Computed values

Within GFN1-xTB (tight binding), BC8 elemental silicon is found to have a polycrystalline shear modulus in the Voigt-Reuss-Hill approximation of 44.65 GPa, an aggregate Young's modulus Y (VRH) of 111.3 GPa, a relative energy (diamond lattice taken as zero) of 163.5 meV per atom, a Poisson's ratio (Hill) of 0.246, a Vickers hardness HV from an empirical formula of 6.743 GPa and a longitudinal sound speed in the polycrystalline material of 7.575 km s⁻¹. As measured, Si (Fd-3m) has a Young's modulus of 160 GPa (roughly), a Poisson's ratio of 0.223 and a longitudinal speed of sound of 9101 m/s. As measured, Si (diamond, Fd-3m) has a shear modulus of 67 GPa (298 K, in the (111) plane) and a Knoop hardness of 1150 kgf/mm² (300 K).

Within DFT (LDA), zincblende Si0.5Ge0.5 (space group F-43m, cubic) is found to have a polycrystalline shear modulus in the Voigt-Reuss-Hill approximation of 62.59 GPa, an aggregate Young's modulus Y (VRH) of 151.1 GPa and an E − E(Pmc21) of 7.46 meV per atom.